Calculated properties

When TaCrIrNi (Pmmm, No. 47) is calculated with OFR2, the D(E) averaged from about 0.2 eV below to about 0.2 eV above EF is 0.757 states/eV per atom, the mean Fermi velocity ⟨vF⟩ is 4.052 10⁵ m/s, the spin polarisation near the Fermi level is -11.55 % and the largest atomic spin magnetic moment is 1.389 μ_B. When Ba3CaSn2O9 (P-3m1, No. 164) is calculated with vdW-DF2, the enthalpy of formation is -2.5 eV per atom. We ran rSCAN on Ti3Pt3Si2Ge (P-6, No. 174) (remark: doubtful: it includes the strain energy of another functional's geometry) and found that its enthalpy of formation is -1.0 eV per atom. When SnSi5C6 (R3, No. 146) is calculated with DFT (r2SCAN), the orientationally averaged effective hole mass (harmonic average) is 0.630 m_e. When MgRh6Cu (C2/m, No. 12) is calculated with PET-OMat-S (machine-learned potential), the incompressibility is 195 GPa. We ran EAM (force field) on Mo3Co3Cu (R3m) (at 8 GPa) and found that its volume is 13 Å3/atom. When Ti2SiBiTe2 (P-4m2, No. 115) is calculated with r2SCAN+rVV10, the D(E) averaged from about 0.2 eV below to about 0.2 eV above EF is 0.450 states/eV per atom. When Ge2H12Al2N2 (P2_1/c, No. 14) is calculated with DFT-LDA, the calculated min. direct gap is 3.320 eV. We ran BEEF-vdW on Sc3IrRhPb (I4/mmm, No. 139) (I4/mmm-ordered, unlike-pair fraction 100%) (remark: doubtful: it includes the strain energy of another functional's geometry) and found that its enthalpy of formation is -0.8 eV per atom. We ran PET-OMat-S (machine-learned potential) on Ta5W3N6 (C2/m) (remark: without LO-TO splitting) and found that its maximum zone-center phonon frequency (no LO-TO splitting) is 650 1/cm. We ran PET-OMat-S (machine-learned potential) on CaCl2-type tin dioxide and found that its volume is 13 Å3/atom. Experimentally, SnO2 (P42/mnm) has a volume of 11.92 Å³/atom (diffraction). When Ag2HgSnS2Se2 (P1, No. 1) (P1-ordered, unlike-pair fraction 50%) is calculated with DFT (r2SCAN), the volume is 26 Å3/atom. When CaGeF6 (P-31c, No. 163) is calculated with DFT (PBEsol), the lowest photon energy hν with α ≥ 10 μm⁻¹ is 7.001 eV, the R at 589 nm is 3.537 %, the n(589 nm) is 1.463, the absorption index k at 589 nm is 0.000, the n(193 nm) is 1.692 and the absorption index k at 193 nm is 0.012. When Mg2Hg3Te5 (I-4m2) is calculated with DFT (r2SCAN), the elastic stiffness constant C33 is 47.63 GPa, the elastic stiffness constant C44 is 19.25 GPa, the Poisson's ratio νH in the Hill approximation is 0.343, the longitudinal wave velocity of the polycrystalline aggregate is 3.050 km/s, the speed of sound (shear waves, polycrystal) is 1.493 km/s and the Debye temperature from elastic wave velocities is 152.9 K. When La2Mn2O5 (Pbam, No. 55) (+1.5% shear deformation between [001] and [010]) is calculated with DFT (PBEsol), the largest atomic spin magnetic moment is 2.936 μ_B, the strain energy is 0.481 meV atom⁻¹ and the shear stress is 0.850 GPa. We ran PET-OMAD-S (machine-learned potential) on K2Ga2As3 (P2_1/c, No. 14) (under uniaxial strain of +0.75% in the [100] direction) and found that its volume is 26 Å3/atom. Measurements on unstrained K2Ga2As3 (P21/c) find a volume of 25.95 Å³/atom (diffraction). We ran PET-MAD-S 1.6+D3(BJ) (machine-learned potential) on CCl3F3Sn (C2/m, No. 12) and found that its enthalpy of formation is -1.4 eV per atom. When MnAu3Mg (P2_1/m, No. 11) is calculated with r2SCAN+rVV10, the D(E) averaged from about 0.2 eV below to about 0.2 eV above EF is 0.349 states/eV per atom, the spin polarisation near the Fermi level is -18.30 % and the largest atomic spin magnetic moment is 4.290 μ_B. We ran WC on RuPt2NiAl4 (Cmmm, No. 65) and found that its D(E) averaged from about 0.2 eV below to about 0.2 eV above EF is 0.339 states/eV per atom. When BaZnPb2 (I4/mmm) is calculated with DFT (r2SCAN), the a-axis length is 5.195 Å, the c-axis length is 17.82 Å, the theoretical density is 8.521 g/cm3, the average distance from each atom to its closest neighbor is 3.300 Å, the smallest first-neighbour distance of barium is 3.278 Å and the d_max from Ba to its first coordination shell is 3.821 Å. We ran DFT (PBEsol) on CoPt2Cu5 (I4/mmm, No. 139) and found that its enthalpy of formation is 0.0 eV per atom. We ran DFT-LDA on D03 triiron silicide (under uniaxial strain of +1.2% in the [001] direction) and found that its D(E) averaged from about 0.2 eV below to about 0.2 eV above EF is 1.117 states/eV per atom, its mean Fermi velocity ⟨vF⟩ is 1.628 10⁵ m/s, its spin polarisation near the Fermi level is 37.68 % and its largest atomic spin magnetic moment is 2.333 μ_B. In experiments on unstrained Fe3Si (D0_3 (AlFe3 type), Fm-3m), the ordered moment is 2.2 μB (for Fe, 0 K, C site). When TiFe3Al2 (P4/mmm, No. 123) (under biaxial strain of -2.4% in the (001) plane) is calculated with MS2, the magnetization M is 0.1 μB per atom. We ran DFT (PBEsol) on AuAlTiSe4 (I-4, No. 82) and found that its me* is 0.95 m_e.